crystal; symmetry; case; method; result; measured
ordered Hg0.2Zn0.8S0.6Se0.4; R3m, #160; -; GGA-PBE; "elastic constant C13 42.07 GPa; elastic constant C33 115.6 GPa; elastic constant C44 14.98 GPa; Poisson's ratio (Hill average) 0.354; longitudinal speed of sound in a polycrystal 4.176 km/s; transverse speed of sound in a polycrystal 1.985 km/s"; -
BGaP2; P-4m2, #115; -; GGA-PBE; "elastic constant C13 65.24 GPa; elastic constant C33 213.8 GPa; elastic constant C44 89.50 GPa; Poisson's ratio (Hill average) 0.207; Vickers hardness (empirical estimate) 12.04 GPa; longitudinal speed of sound in a polycrystal 7.618 km/s"; -
Al3As2P; P3m1, #156; -; DFT-LDA; "elastic constant C13 42.86 GPa; elastic constant C33 155.6 GPa; elastic constant C44 37.94 GPa; Poisson's ratio (Hill average) 0.273; Vickers hardness (empirical estimate) 6.514 GPa; longitudinal speed of sound in a polycrystal 6.412 km/s"; -
ordered AlP0.5As0.5; R3m, #160; -; GGA-PBE; "elastic constant C13 37.35 GPa; elastic constant C33 149.3 GPa; elastic constant C44 38.26 GPa"; -
ordered Mg2Ge0.5Si0.5O4; P3m1, #156; -; GGA-PBEsol; "elastic constant C13 64.17 GPa; elastic constant C33 333.0 GPa; elastic constant C44 70.69 GPa"; -
ordered Hf0.5Ti0.5N; P4/mmm, #123; -; GGA-PBE; "elastic constant C13 109.4 GPa; elastic constant C33 593.5 GPa; elastic constant C44 137.5 GPa; Poisson's ratio (Hill average) 0.238; longitudinal speed of sound in a polycrystal 7.117 km/s; transverse speed of sound in a polycrystal 4.175 km/s"; -
ZrTaC2; P4/mmm; -; GGA-PBE; "elastic constant C13 111.4 GPa; elastic constant C33 615.0 GPa; elastic constant C44 180.5 GPa; Poisson's ratio (Hill average) 0.204; longitudinal speed of sound in a polycrystal 7.264 km/s; transverse speed of sound in a polycrystal 4.428 km/s"; -
Be2S4SeZn3; R3m, #160; -; GGA-PBEsol; "elastic constant C13 45.97 GPa; elastic constant C33 168.3 GPa; elastic constant C44 34.14 GPa; Poisson's ratio (Hill average) 0.289; longitudinal speed of sound in a polycrystal 5.811 km/s; transverse speed of sound in a polycrystal 3.164 km/s"; -
VN; P63mc; -; r²SCAN; "elastic constant C13 208.4 GPa; elastic constant C33 528.1 GPa; elastic constant C44 48.44 GPa; Poisson's ratio (Hill average) 0.375; longitudinal speed of sound in a polycrystal 8.114 km/s; transverse speed of sound in a polycrystal 3.629 km/s"; VN (Fm-3m): Poisson's ratio 0.256 (film, VRH average of measured elastic constants)
B2NP; R3m, #160; -; GGA-PBE; "elastic constant C13 71.27 GPa; elastic constant C33 599.7 GPa; elastic constant C44 179.6 GPa"; -
ordered HgCl0.5I0.5; I4mm, #107; -; DFT-LDA; "elastic constant C13 20.68 GPa; elastic constant C33 103.2 GPa; elastic constant C44 5.06 GPa; Poisson's ratio (Hill average) 0.363"; -
NiSb2Tl; P-4m2, #115; lattice fixed to that of TlAlSb2; vdW-DF-cx; "elastic constant C13 10.44 GPa; elastic constant C33 14.49 GPa; elastic constant C44 4.05 GPa; Poisson's ratio (Hill average) 0.326; longitudinal speed of sound in a polycrystal 2.014 km/s; transverse speed of sound in a polycrystal 1.024 km/s"; -
Ag2AsIPb; P3m1, #156; -; GGA-PBEsol; "elastic constant C13 29.10 GPa; elastic constant C33 52.50 GPa; elastic constant C44 12.70 GPa; Poisson's ratio (Hill average) 0.348; longitudinal speed of sound in a polycrystal 2.742 km/s; transverse speed of sound in a polycrystal 1.323 km/s"; -
ordered InSe0.75S0.25; P3m1, #156; -; PBE+D3(BJ); "elastic constant C13 12.99 GPa; elastic constant C33 35.10 GPa; elastic constant C44 10.49 GPa"; -
FH2La; P4/mmm, #123; -; GGA-PBE; "elastic constant C13 6.98 GPa; elastic constant C33 177.0 GPa; elastic constant C44 4.19 GPa"; -
LuYO3; P3m1; -; GGA-PBE; "elastic constant C13 99.20 GPa; elastic constant C33 182.8 GPa; elastic constant C44 78.69 GPa; Poisson's ratio (Hill average) 0.374; longitudinal speed of sound in a polycrystal 5.120 km/s; transverse speed of sound in a polycrystal 2.293 km/s"; -